Within PBE0, Sc$_{3}$InN$_{4}$ (I4/mmm) is found to have a calculated largest energy gap near the Fermi level of 2.332 eV and a calculated energy of the lowest unoccupied state relative to the highest occupied state of 2.332 eV.
A neutral Se vacancy in Cd4Se3S (P-43m) (32-atom cell) was studied in PBEsol+D3, where its calculated largest energy gap near the Fermi level equals 1.553 eV and its calculated energy of the lowest unoccupied state relative to the highest occupied state equals 1.553 eV.
Within HSE06, a neutral Se-on-Pt antisite in a sheet of SnPtTeSSe2 (36-atom cell) is found to have a calculated largest energy gap near the Fermi level of 1.713 eV and a calculated energy of the lowest unoccupied state relative to the highest occupied state of 1.713 eV.
Within PBE0, In2Al2As3P (Fmm2) is found to have a calculated largest energy gap near the Fermi level of 2.314 eV and a calculated energy of the lowest unoccupied state relative to the highest occupied state of 2.314 eV.
Within HSE06@PBE, a neutral Se monovacancy (site 2 of 5) in Zn$_{6}$SSe$_{5}$ (P3m1) (36-atom host supercell) is found to have a calculated largest energy gap near the Fermi level of 2.353 eV and a calculated energy of the lowest unoccupied state relative to the highest occupied state of 2.353 eV.
GeSi$_{2}$N$_{4}$ (Cc) was studied in PBE, where its calculated largest energy gap near the Fermi level equals 3.497 eV and its calculated energy of the lowest unoccupied state relative to the highest occupied state equals 3.497 eV.
N substituting for O (site 1 of 2) in TiO2 (Imma) (under +3% of biaxial strain in the (100) plane, 12.5% N) was studied in r2SCAN (remark: doubtful), where its calculated largest energy gap near the Fermi level equals 0.775 eV. When undoped TiO2 (anatase, I41/amd) is measured, the band gap is 3.2 eV.
Within PBE0@PBE, a neutral O monovacancy (next to 4 Mg and 2 Zn) in Mg$_{2}$ZnO$_{3}$ (P2$_{1}$/m) (24-atom host supercell) is found to have a calculated largest energy gap near the Fermi level of 3.745 eV and a calculated energy of the lowest unoccupied state relative to the highest occupied state of 3.745 eV.